{"formula": "rhombohedral Nb₂La₂SrO₉", "sg": "R32, no. 155", "xc": "r²SCAN", "enthalpy of formation [eV per atom]": -3.32}
{"formula": "Co2ScTaN4", "sg": "P-3m1", "xc": "r2SCAN+rVV10", "volume [A^3/atom]": 10.9}
{"formula": "Th3UO8", "sg": "R-3m", "xc": "r²SCAN", "magnetic moment per atom [μB per atom]": 0.17}
{"formula": "cubic MgLi₂Si", "sg": "F-43m, no. 216", "xc": "PBE", "magnetic moment per atom [μB per atom]": 0.00}
{"formula": "GdNiSn", "sg": "Pnma", "xc": "PBE", "volume [A^3/atom]": 21.0, "measured": "volume 20.76 Å³/atom (diffraction)"}
{"formula": "tetragonal KBS₂O₈", "sg": "I-4, no. 82", "xc": "r²SCAN", "enthalpy of formation [eV per atom]": -1.74}
{"formula": "tetragonal NiSrSi₂O₆", "sg": "I4/m, no. 87", "xc": "r2SCAN+U", "enthalpy of formation [eV per atom]": -2.76}
{"formula": "monoclinic Fe₄Cu₂Tl₄O₉", "sg": "Cm, no. 8", "xc": "r²SCAN", "mass density [g/cm^3]": 6.78, "decomposition energy (negative if stable) [meV per atom]": 55, "crystal binding energy relative to isolated atoms [eV per atom]": 4.34}
{"formula": "hexagonal ZrTh₃Sb₅", "sg": "P6₃/mcm, no. 193", "xc": "r2SCAN+rVV10", "mass density [g/cm^3]": 9.48, "decomposition energy (negative if stable) [meV per atom]": 53, "crystal binding energy relative to isolated atoms [eV per atom]": 5.34, "N(E_F) [per eV per atom]": 0.88}
{"formula": "tetragonal Sn₂Pt₂TaSc", "sg": "I-42d, no. 122", "xc": "HSE06", "calculated minimum direct band gap [eV]": 1.53}
{"formula": "triclinic C₃H₄SeS", "sg": "P-1, no. 2", "xc": "PBE+D3", "mass density [g/cm^3]": 2.07}
{"formula": "orthorhombic RuV₃P₄", "sg": "Cmce, no. 64", "xc": "r²SCAN", "magnetic moment per atom [μB per atom]": 0.00}
{"formula": "monoclinic NiCrO₅As", "sg": "C2/c, no. 15", "xc": "r2SCAN+U", "mass density [g/cm^3]": 4.80}
{"formula": "KSbF4", "sg": "P4/nmm", "xc": "r2SCAN+rVV10", "volume [A^3/atom]": 17.6, "measured": "KSbF4 (Pmmn): volume 17.79 Å³/atom (diffraction)"}
{"formula": "KNaSb2O6", "sg": "I-42m", "xc": "r2SCAN+rVV10", "magnetic moment per atom [μB per atom]": 0.00}
{"formula": "vacancy-ordered double perovskite Rb2SnCl6", "sg": "Fm-3m", "xc": "HSEsol", "enthalpy of formation [eV per atom]": -1.63, "measured": "formation enthalpy -1529 kJ/mol (powder, 298 K, solution calorimetry)"}